Calculated properties

V6AlSb [Pm-3], +1.5% biaxial strain in the (111) plane by GGA-PBE -> cell length a 4.893 Å, density 6.446 g/cm3, avg. NN distance r_NN 2.440 Å, minimum first-shell distance around Al 2.703 Å, longest Al bond length in the first coordination shell 2.723 Å, perpendicular strain ε_⊥ along the (111) normal -2.087 %
ordered Mg₀.₅Cd₀.₅Te [No. 156], shear strain of +1.5% between the [11̄00] and [0001] directions by HSE06@PBE -> calculated minimum direct band gap 1.939 eV
TiSi₂O₆ [No. 5], -1.6% isotropic strain within the (001) plane by PET-MAD-S 1.6+D3(BJ) (machine-learned potential) -> V/N 13.5 A^3/atom
C54 RuAl₂, uniaxially strained by +1% along [100] by GGA-PBEsol -> V/N 13.8 A^3/atom
AlBNP [No. 187] by DFT-LDA -> V/N 13.9 A^3/atom
InAl₅N₃As₃ [No. 156] by GGA-PBE -> N(E) within ~0.4 eV of E_F 0.194 states/eV per atom
Si [No. 206] by GGA-PBE -> V/N 18.5 A^3/atom [measured: volume = 18.26 Å³/atom (diffraction)]
CuPt-ordered In₀.₅Ga₀.₅Sb, at p = 4 GPa by GGA-PBEsol (remark: without LO-TO splitting) -> highest phonon wavenumber at q = 0 (without LO–TO splitting) 226 cm⁻¹